DFT results

Formula & Space group & Case & observed & Method & Mean atomic volume [Å³ per atom] \\
\hline
CdI2-type palladium ditelluride & - & - & volume = 23.90 Å³/atom (113 K, diffraction) & r²SCAN+rVV10 & 25 \\
WReO$_{6}$ & P4/mmm & +1% uniaxial strain along [001] & - & PBEsol & 14 \\
B2 RhAl & Pm-3m & - & - & SevenNet-l3i5 (machine-learned potential) & 14 \\
zinc-blende tin carbide & - & - & - & PBEsol+D3 & 16 \\